Simulation summary

Within the learned potential PET-MAD, at its own relaxed structure and not DFT's, ZrMgSe$_{3}$ (#70) is found to have a volume V after geometry optimisation with a machine-learned force field of 24.28 Å3/atom, a formation energy from a machine learning potential at its own optimized geometries of -1.496 eV per atom and a formation energy with respect to competing phases, with relaxations and energies from the same ML interatomic potential of 39 meV atom⁻¹. Within the learned potential PET-MAD, at its own relaxed structure and not DFT's, Pd$_{2}$RbH$_{2}$ (#127) is found to have a volume V after geometry optimisation with a machine-learned force field of 17.06 Å3/atom, a formation energy from a machine learning potential at its own optimized geometries of -0.227 eV per atom and a formation energy with respect to competing phases, with relaxations and energies from the same ML interatomic potential of 17 meV atom⁻¹. Within the learned potential PET-MAD, at its own relaxed structure and not DFT's, Al$_{7}$Cu$_{2}$Pt$_{6}$ (#148) is found to have a volume V after geometry optimisation with a machine-learned force field of 15.80 Å3/atom, a formation energy from a machine learning potential at its own optimized geometries of -0.884 eV per atom and a formation energy with respect to competing phases, with relaxations and energies from the same ML interatomic potential of 64 meV atom⁻¹. Within the learned potential PET-MAD, at its own relaxed structure and not DFT's, PbTaBO5 (P21/m, no. 11) is found to have a volume V after geometry optimisation with a machine-learned force field of 14.03 Å3/atom, a formation energy from a machine learning potential at its own optimized geometries of -2.470 eV per atom and a formation energy with respect to competing phases, with relaxations and energies from the same ML interatomic potential of 96 meV atom⁻¹. MoCr$_{3}$O$_{8}$ (#71) was studied in the learned potential PET-OMATPES, at its own relaxed structure and not DFT's, where its volume V after geometry optimisation with a machine-learned force field equals 10.04 Å3/atom, its formation energy from a machine learning potential at its own optimized geometries equals -2.272 eV per atom and its formation energy with respect to competing phases, with relaxations and energies from the same ML interatomic potential equals 14 meV atom⁻¹. Within the learned potential PET-MAD, at its own relaxed structure and not DFT's, AcK$_{3}$I$_{6}$ (#5) is found to have a volume V after geometry optimisation with a machine-learned force field of 51.35 Å3/atom, a formation energy from a machine learning potential at its own optimized geometries of -1.692 eV per atom and a formation energy with respect to competing phases, with relaxations and energies from the same ML interatomic potential of 43 meV atom⁻¹. Within the learned potential PET-MAD, at its own relaxed structure and not DFT's, LaMg2RuO6 (P63/m) is found to have a volume V after geometry optimisation with a machine-learned force field of 13.03 Å3/atom, a formation energy from a machine learning potential at its own optimized geometries of -2.397 eV per atom and a formation energy with respect to competing phases, with relaxations and energies from the same ML interatomic potential of 127 meV atom⁻¹. In the lab, Mn3O4 (I41/amd) shows a volume of 11.21 Å³/atom (diffraction). In the lab, Mn3O4 (spinel) shows a formation enthalpy of -1388 kJ/mol. Mn$_{3}$O$_{4}$ (#55) was studied in the learned potential PET-OMATPES, at its own relaxed structure and not DFT's, where its volume V after geometry optimisation with a machine-learned force field equals 10.17 Å3/atom, its formation energy from a machine learning potential at its own optimized geometries equals -2.040 eV per atom and its formation energy with respect to competing phases, with relaxations and energies from the same ML interatomic potential equals 57 meV atom⁻¹. Within the learned potential PET-MAD, at its own relaxed structure and not DFT's, Li$_{5}$GeO$_{4}$ (#2) is found to have a volume V after geometry optimisation with a machine-learned force field of 11.81 Å3/atom, a formation energy from a machine learning potential at its own optimized geometries of -1.903 eV per atom and a formation energy with respect to competing phases, with relaxations and energies from the same ML interatomic potential of 153 meV atom⁻¹. Within the learned potential PET-MAD, at its own relaxed structure and not DFT's, TiCuSr$_{2}$O$_{5}$ (#123) is found to have a volume V after geometry optimisation with a machine-learned force field of 12.81 Å3/atom, a formation energy from a machine learning potential at its own optimized geometries of -2.712 eV per atom and a formation energy with respect to competing phases, with relaxations and energies from the same ML interatomic potential of 77 meV atom⁻¹. Bi$_{2}$NiUN (#129) was studied in the learned potential PET-OMATPES, at its own relaxed structure and not DFT's, where its volume V after geometry optimisation with a machine-learned force field equals 22.81 Å3/atom, its formation energy from a machine learning potential at its own optimized geometries equals -0.547 eV per atom and its formation energy with respect to competing phases, with relaxations and energies from the same ML interatomic potential equals 165 meV atom⁻¹. Ga$_{4}$RbAs$_{2}$ (#139) was studied in the learned potential PET-MAD, at its own relaxed structure and not DFT's, where its volume V after geometry optimisation with a machine-learned force field equals 25.47 Å3/atom, its formation energy from a machine learning potential at its own optimized geometries equals -0.304 eV per atom and its formation energy with respect to competing phases, with relaxations and energies from the same ML interatomic potential equals 82 meV atom⁻¹. Within the learned potential PET-OMATPES, at its own relaxed structure and not DFT's, Co$_{2}$LiTeO$_{6}$ (#146) is found to have a volume V after geometry optimisation with a machine-learned force field of 9.98 Å3/atom, a formation energy from a machine learning potential at its own optimized geometries of -1.407 eV per atom and a formation energy with respect to competing phases, with relaxations and energies from the same ML interatomic potential of 8 meV atom⁻¹. Cu3MnO5 (Cmcm) was studied in the learned potential PET-OMATPES, at its own relaxed structure and not DFT's, where its volume V after geometry optimisation with a machine-learned force field equals 9.44 Å3/atom, its formation energy from a machine learning potential at its own optimized geometries equals -1.054 eV per atom and its formation energy with respect to competing phases, with relaxations and energies from the same ML interatomic potential equals 116 meV atom⁻¹. RhMnS$_{3}$ (#33) was studied in the learned potential PET-OMATPES, at its own relaxed structure and not DFT's, where its volume V after geometry optimisation with a machine-learned force field equals 16.49 Å3/atom, its formation energy from a machine learning potential at its own optimized geometries equals -0.714 eV per atom and its formation energy with respect to competing phases, with relaxations and energies from the same ML interatomic potential equals 67 meV atom⁻¹. Within the learned potential PET-MAD, at its own relaxed structure and not DFT's, Ba2Rh3In (R-3m) is found to have a volume V after geometry optimisation with a machine-learned force field of 22.06 Å3/atom, a formation energy from a machine learning potential at its own optimized geometries of -0.343 eV per atom and a formation energy with respect to competing phases, with relaxations and energies from the same ML interatomic potential of 44 meV atom⁻¹.